First-principles data

With AM05, we obtain for CuRh2O4 in Fd-3m (-1.5% uniaxial strain along [110]) (remark: doubtful) a density of states within about 0.4 eV of the Fermi level of 0.653 states/eV per atom and a spin polarisation near the Fermi level of -16.59 %. Calculations on monoclinic AlCl3 in C2/m, monoclinic (-1.5% (001) biaxial strain) with PBE+D3(BJ) (remark: without LO-TO splitting) yield a top optical phonon of 452 cm⁻¹. Calculations on zinc-blende Si0.5Ge0.5 with PET-MAD-S 1.6 (machine-learned potential) yield a transverse speed of sound in a polycrystal of 3.485 km/s and an elastic Debye temperature of 414.6 K. With DFT (LDA), we obtain for BaLaTi2O6 in Fm-3m a density of states within about 0.2 eV of the Fermi level of 0.244 states/eV per atom. Calculations on monoclinic Ge5SSeTe3 in Cm, monoclinic (+1% [010] uniaxial strain) with DFT-PBE yield a computed band gap of 0.59 eV. Calculations on rhombohedral AlBiFe2O6 in R3, rhombohedral with DFT-HSE06 yield a computed band gap of 2.64 eV. Calculations on cubic ordered Si0.75Sn0.25 in Fm-3m, cubic with DFT-PBEsol yield a density of 4.795 g/cm³, a mean distance to the nearest neighbour of 2.837 Å, a lattice constant a of 6.551 Å and a mean distance from the Si site to its 8 nearest neighbours of 2.837 Å. With HSE06@PBE, we obtain for orthorhombic ordered Sn0.5Si0.5O2 in Cmmm, orthorhombic (+2.25% [100]/[010] shear strain) a computed band gap of 4.04 eV. With PBE+D3(BJ), we obtain for orthorhombic BiSbSe2I2 in Pmn21, orthorhombic (-0.75% (010) biaxial strain) a volume of 31.0 Å³ per atom. Calculations on Ti2VTa2C5 in R-3m with DFT-PBE (remark: doubtful: it includes the strain energy of another functional's geometry) yield an energy of formation of -0.72 eV per atom. With PET-OMat-S+D3(BJ) (machine-learned potential), we obtain for rhombohedral ordered AlSe0.5S0.5 in R3m, rhombohedral a volume of 22.9 Å³ per atom. Experimentally, W2C (Pbcn) has a = 4.719, b = 6.017, c = 5.181 Å (single crystal, single-crystal X-ray diffraction, on the paper's own axes). Experimentally, W2C (phase not stated) has a density of 17.3 g/cm³. With DFT-PBEsol, we obtain for orthorhombic W2C a lattice constant a of 4.714 Å, a lattice constant b of 6.042 Å, a lattice constant c of 5.182 Å, a density of 17.09 g/cm³, a mean distance to the nearest neighbour of 2.097 Å and a shortest distance from W to its first shell of neighbours of 2.097 Å.